Computed values

Ra4SrO5 (I4/m, no. 87), using the Ba4SrO5 cell parameters by r²SCAN (remark: without LO-TO splitting) → highest optical phonon frequency at Γ 326 cm⁻¹
ScGaAl2N4 (Cmmm) by PBEsol → bulk modulus B 239 GPa
Ti5NbC2N4 (Amm2, no. 38) by HSEsol → average DOS within approximately ±0.4 eV of the Fermi level 0.327 states/eV per atom
Cd3ZnTeS3 (Pmm2) by MACE-MPA-0 (machine-learned potential) → E_form -0.61 eV per atom
SiC (Imm2), -0.8% biaxial strain in the (100) plane by r²SCAN (remark: without LO-TO splitting) → highest optical phonon frequency at Γ 920 cm⁻¹ [expt.: unstrained SiC (3C (zinc blende), F-43m): highest zone-centre phonon = 797.5 cm⁻¹ (292 K, FTIR reflectance)]
SiGe (P63mc) by PBEsol → frequency of the lowest Γ-point optical mode (negative values denote imaginary frequencies) 49.79 cm⁻¹
BaCaSnSb2 (Cmc21), on the lattice of BaCaZnSb2 by r²SCAN → nearest-neighbor distance averaged over all atoms 3.058 Å, average Sn-site bond length (4 nearest neighbors) 3.047 Å
Hf4PdPt3Ge4 (P-43m) by AM05 → electron effective mass m* 0.84 m₀